Simulation summary

Task: estimate the hybrid DFT (HSE06) result for orthorhombic Ta2O5 (Pmmn) (uniaxially strained by +1.5% along [010]).
Answer: calculated band gap 3.8 eV
In experiments on unstrained Ta2O5 (phase not stated), the band gap is 4.2 eV (300 K).

Task: estimate the rSCAN result for rhombohedral La2Al2Se (R-3m).
Answer: calculated band gap 0.0 eV

Q: What does hybrid DFT (HSE06) give for rhombohedral Ti2Si5C7 (R3m)?
A: The calculated band gap is 1.8 eV.

Q: What does PBE0 give for catangasite (Ca3Ga3Si2TaO14)?
A: The calculated band gap is 6.6 eV.

Task: estimate the hybrid DFT (HSE06) result for ScGaAl2N4 (P2/m).
Answer: calculated band gap 2.9 eV

Task: estimate the optPBE-vdW result for orthorhombic Sr2MnO3 (Immm) (constrained to the Sr2CuO3 lattice).
Answer: calculated band gap 0.0 eV

Task: estimate the hybrid DFT (HSE06) result for beta-Al2TiO5 (Cmcm) (+1.5% biaxial strain in the (100) plane, other dimensions held).
Answer: calculated band gap 4.8 eV

Q: What does hybrid DFT (HSE06) give for Ca6S5Se (C2/m) (-3% uniaxial strain along [100], other dimensions held)?
A: The calculated band gap is 3.1 eV.

Task: estimate the SCAN+rVV10 result for monoclinic HfZr2S2Se2Te2 (Cm).
Answer: calculated band gap 0.0 eV

Task: estimate the AM05 result for tetragonal Rb2NaZrOF5 (I4mm).
Answer: calculated band gap 5.1 eV

Q: What does mTASK give for cinnabar (HgS) (P3221) (-1.6% biaxial strain in the (11-20) plane)?
A: The calculated band gap is 2.4 eV.
When unstrained HgS (P3121) is measured, the band gap is 2.0 eV (red form).

Task: estimate the hybrid DFT (HSE06) result for triclinic Mg2Zn3CdS2Se4 (P1) (-3% isotropic strain within the (100) plane).
Answer: calculated band gap 2.8 eV

Task: estimate the HSE06+D3 result for ZrSSe (P3m1).
Answer: calculated band gap 1.3 eV
When ZrSSe (alloy, P-3m1) is measured, the band gap is 1.32 eV (optical absorption).

Task: estimate the DFT (r2SCAN) result for trigonal ordered Mg0.75Cd0.25O (P3m1) (constrained to the Mg3ZnO4 lattice).
Answer: calculated band gap 1.7 eV

Q: What does hybrid DFT (HSE06) give for ZrNbSiC (P63mc) (on the lattice of ZrNbAlC)?
A: The calculated band gap is 0.0 eV.

Task: estimate the hybrid DFT (HSE06) result for LaSe2 (P21/c).
Answer: calculated band gap 0.7 eV
Experiment gives LaSe2 (P21/c) a band gap of 1.06 eV (film, optical transmission).

Task: estimate the DD-RSH-CAM+SOC result for orthorhombic NaBiTi2O6 (Imm2) (constrained to the NaBiHf2O6 lattice).
Answer: calculated band gap 4.9 eV
In experiments on unstrained Bi0.5Na0.5TiO3 (rhombohedral perovskite, R3c), the band gap is 3.07 eV (powder, UV-vis absorption).

Task: estimate the hybrid DFT (HSE06) result for tetragonal SiTiN2O (I4mm).
Answer: calculated band gap 3.5 eV

Q: What does DFT (PBEsol) give for GeTe2 (P3121)?
A: The calculated band gap is 0.0 eV.
Experiment gives GeTe2 (phase not stated) an optical gap of 0.81 eV (film, annealed at 160 °C, partly crystallised, Tauc plot).

Q: What does revM11 give for Cs3RbAu2Sb2 (Pm)?
A: The calculated band gap is 5.4 eV.

Task: estimate the DFT (PBEsol) result for hexagonal WB4 (P63/mmc).
Answer: calculated band gap 0.0 eV

Q: What does BEEF-vdW give for hexagonal TiLi2 (P6/mmm) (constrained to the TiAg2 lattice)?
A: The calculated band gap is 0.0 eV.

Task: estimate the DFT (PBEsol) result for cubic ScTiMo4 (F-43m) (constrained to the ScHfMo4 lattice).
Answer: calculated band gap 0.0 eV

Q: What does hybrid DFT (HSE06) give for rhombohedral NaSbSe2 (R-3m) (+0.75% isotropic strain within the (11-20) plane)?
A: The calculated band gap is 1.1 eV.
In the lab, unstrained NaSbSe2 (Fm-3m) shows a band gap of 1.3 eV (298 K, approximate).